DFT results

Formula; Symmetry; Case; Method; Remark; Result; expt.
rhombohedral V5CN4; R-3m, no. 166; at 9 GPa; GFN1-xTB (tight binding); -; mean atomic volume 8.0 A^3/atom; -
trigonal AlCu2ScO4; P312, no. 149; -; PBE; -; theoretical bandgap energy 2.15 eV; -
SiGe; Pm; -; PBE; -; E − E_WZ -20.64 meV atom⁻¹; -
boron nitride; -; 2D form, +1.6% biaxial strain in its plane; r2SCAN; -; frequency of the lowest Γ-point optical mode (negative values denote imaginary frequencies) 832.1 cm^-1; -
orthorhombic Hf2CaSrO6; Cmmm, no. 65; -; PBE; -; incompressibility 155 GPa; -
orthorhombic AlGa2As3; Imm2, no. 44; -2% biaxial strain in the (001) plane; GFN1-xTB (tight binding); -; mean atomic volume 22.8 A^3/atom; -
trigonal GaInAs2; P3m1, no. 156; on the lattice of InGaSb2; CHGNet 0.3.0 (machine-learned potential); -; "C11 32.42 GPa; C12 9.29 GPa; C13 -6.98 GPa; C33 -23.07 GPa; C44 5.82 GPa"; -
Sr2Br3I; P-6m2; +1.5% biaxial strain in the (10-10) plane; LDA; -; mean atomic volume 46.1 A^3/atom; -
Sc3InN4; P21/m; +0.75% uniaxial strain along [100]; SevenNet-l3i5+D3(BJ) (machine-learned potential); -; mean atomic volume 11.7 A^3/atom; -
orthorhombic NiFeGe2; Pmc2_1, no. 26; -2.25% biaxial strain in the (001) plane; rSCAN; -; total magnetic moment per atom 0.40 μB/atom; -
rhombohedral HfSrH6; R-3m, no. 166; -; AM05; doubtful: it includes the strain energy of another functional's geometry; ΔE_f -0.35 eV per atom; -
cubic Ba2PTaO6; Fm-3m, no. 225; -; PET-OMAD-S (machine-learned potential); -; mean atomic volume 13.5 A^3/atom; -
tetragonal Ta2Al2Pb3BaO12; I4mm, no. 107; -; PBEsol; -; "C33 283.6 GPa; C44 112.0 GPa; Voigt-Reuss-Hill Poisson ratio ν_VRH 0.251; polycrystalline longitudinal elastic wave velocity v_l 5.987 km/s; polycrystalline transverse sound velocity 3.452 km/s; Debye temperature derived from elastic moduli 494.5 K"; -
orthorhombic AlNiCu; Pmmm, no. 47; -; PBEsol; -; "mass density 5.923 g/cm3; average nearest-neighbour interatomic distance 2.385 angstrom; lattice parameter a 2.643 angstrom; lattice parameter b 3.952 angstrom; lattice parameter c 4.007 angstrom; mean distance d_avg of the 10 nearest atoms from the Ni site 2.439 angstrom"; -
Cd3SSe2; I-4m2; -; r2SCAN; -; frequency of the lowest Γ-point optical mode (negative values denote imaginary frequencies) 39.88 cm^-1; -
orthorhombic Zr3HfO8; Amm2, no. 38; +0.5% biaxial strain in the (010) plane; PBEsol; -; "energy relative to the unstrained structure 0.361 meV atom⁻¹; avg. in-plane stress (+ = tension) 1.419 GPa"; -
Sc2Ge2Te5; P-3m1; at 4 GPa; rev-vdW-DF2; -; theoretical bandgap energy 0.33 eV; -
β1-AlCu3; Fm-3m, no. 225; -; r2SCAN; -; ΔE_f -0.19 eV per atom; AlCu3 (phase not stated): formation enthalpy = -16.8 kcal/mol (298 K)
rhombohedral Al2In3P5; R3m, no. 160; +1.6% uniaxial strain along [0001]; LDA; -; theoretical bandgap energy 0.91 eV; Al2In3P5 (alloy, P63mc): band gap = 2.23 eV (nanostructure, 300 K, photoluminescence)
orthorhombic TaTi; Cmmm, no. 65; -; PBEsol; -; "lattice parameter a 3.233 angstrom; lattice parameter b 4.588 angstrom; lattice parameter c 4.587 angstrom; mass density 11.17 g/cm3; average nearest-neighbour interatomic distance 2.806 angstrom; shortest Ta–X distance (X in the first shell) 2.806 angstrom"; -
tetragonal Cd3AgPt3Co; P4mm, no. 99; -; PET-OMat-S (machine-learned potential); -; "VRH shear modulus G 37.65 GPa; E_Hill 101.6 GPa; C11 147.6 GPa; C12 90.34 GPa; C13 96.17 GPa; C33 149.6 GPa"; -
tetragonal gold(I) chloride; P4_2/ncm, no. 138; -; GLLB-SC; -; hole effective mass m_h* harmonically averaged over directions 0.793 mₑ; -
YScTa2O8; P2; +1.5% biaxial strain in the (001) plane, other dimensions held; PBEsol; doubtful; hole effective mass m_h* harmonically averaged over directions 2.422 mₑ; -
trigonal Cu2CdMgO4; P3m1, no. 156; -; PET-OMat-S (machine-learned potential); without LO-TO splitting; maximum zone-center phonon frequency (no LO-TO splitting) 564 cm^-1; -